Calculated properties

PBEsol+D3 gives monoclinic Si$_{6}$CN$_{7}$ (space group Pm) (middle pair) (remark: doubtful: it includes the strain energy of another functional's geometry) an interaction energy of the pair (negative for attraction) of 0.007 eV.

r2SCAN gives a (110) film of CoFe (about 12 Å thick, with Ti for the outermost Fe) (remark: doubtful) a work function of 4.3 eV.

r2SCAN predicts that rhombohedral K$_{4}$CdAs$_{2}$ (space group R$\bar{3}$m) has a calculated band gap of 1.0 eV.

PBE gives a (001) film of magnesium oxide (MgO) (about 8 Å thick) a calculated band gap of 3.6 eV.

PBEsol gives tetragonal CsFe$_{2}$SiAs (space group I4mm) a lattice constant a of 3.668 Å, a lattice constant c of 15.45 Å, a density of 5.553 g/cm³, a mean distance to the nearest neighbour of 2.543 Å and a shortest distance between two atoms of 2.274 Å.

PBE gives hexagonal Pt$_{3}$Pd$_{3}$Si$_{2}$Ge (space group P$\bar{6}$) (remark: doubtful: it includes the strain energy of another functional's geometry) an energy of mixing from PtPdSi and PtPdGe in the P-62m structure of -12.08 meV/atom.

When Hf (P63/mmc) is measured, the volume is 22.38 Å³/atom (diffraction). PET-OMAD-S (machine-learned potential) gives hcp hafnium (space group P6$_{3}$/mmc) a volume of 22 Å³/atom.

PBE predicts that a (11$\bar{2}$0) slab of WC-type niobium nitride (5.9 Å film) has a mean distance to the nearest neighbour of 2.119 Å, a distance between the film's outermost nuclei of 4.229 Å and a shortest distance between two atoms of 2.056 Å.

LDA gives a sheet of monoclinic WMoSe$_{2}$Te$_{2}$ (space group Pm) (1 layer) a calculated smallest direct gap of 1.347 eV.

PBEsol gives a neutral K interstitial in KLiTa2O6 (space group R3) (30-atom cell) a calculated widest gap near the Fermi level of 2.428 eV and a calculated gap between filled and empty levels of 0.000 eV.

HSE06@PBE predicts that a (100) slab of tetragonal Mg$_{3}$ZnO$_{4}$ (space group I4/mmm) (4.3 Å film) has a calculated smallest direct gap of 4.325 eV.

PBE0@PBE gives tetragonal Zn$_{2}$SeS (space group P$\bar{4}$m2) (under +2% of biaxial strain in the (001) plane) a calculated widest gap near the Fermi level of 3.378 eV and a calculated gap between filled and empty levels of 3.378 eV.

PBE gives substitutional O on the N site (ON) (next to 6 Hf) in cubic Hf$_{3}$ZrN$_{4}$ (space group Pm$\bar{3}$m) (1 in 16) a density of states within about 0.4 eV of the Fermi level of 0.293 states/eV per atom.

PBEsol gives CdPb3S2Se2 (space group I4/mmm) an elastic Debye temperature of 217.9 K.

Experimentally, SiO2 (P3121) has a volume of 12.62 Å³/atom (diffraction). non-SCC DFTB (tight binding) gives β-cristobalite silica (space group I$\bar{4}$2d) a volume of 14 Å³/atom.

LDA predicts that a neutral Ge-on-Si antisite (site 2 of 2) in GeSi5N8 (space group I-4) (28-atom cell) has a calculated widest gap near the Fermi level of 3.660 eV and a calculated gap between filled and empty levels of 3.660 eV.

AM05 predicts that substitutional Co on the Pt site (CoPt) (4-fold site) in rhombohedral LiPt$_{2}$S$_{3}$ (space group R$\bar{3}$m) (25% Co) has a calculated widest gap near the Fermi level of 0.300 eV and a calculated gap between filled and empty levels of 0.000 eV.

PBE gives a (11$\bar{2}$0) slab of rhombohedral MgPtO$_{2}$ (space group R$\bar{3}$m) (4.5 Å film) a mean distance to the nearest neighbour of 1.952 Å, a distance between the film's outermost nuclei of 3.132 Å and a shortest distance between two atoms of 1.923 Å.

PBE gives the (001) surface of CaMgO4 (space group P21/c) (7.8 Å film) a calculated smallest direct gap of 3.198 eV.

LDA gives a (0001) film of ScCd3 (about 10 Å thick, with Ag for the outermost Cd) a work function of 4.1 eV.

When Cu (Fm-3m) is measured, the mean surface energy is 1.65 J/m² (solid-vapour). PBEsol gives the (10-11) surface of hcp Cu (space group P63/mmc) (3.9 Å film) a surface energy of 2.1 J/m2.

LDA predicts that rhombohedral CoNiTi$_{2}$O$_{6}$ (space group R3) has a density of states within about 0.4 eV of the Fermi level of 0.526 states/eV per atom, a spin polarisation near the Fermi level of -88.69 % and a largest spin moment on one atom of 2.472 μB.

LDA predicts that the (001) surface of WMo (space group Imma) (17.8 Å film) has a work function of 5.0 eV.

HSE06 gives Al2CTe (space group R3m) a calculated smallest direct gap of 1.078 eV.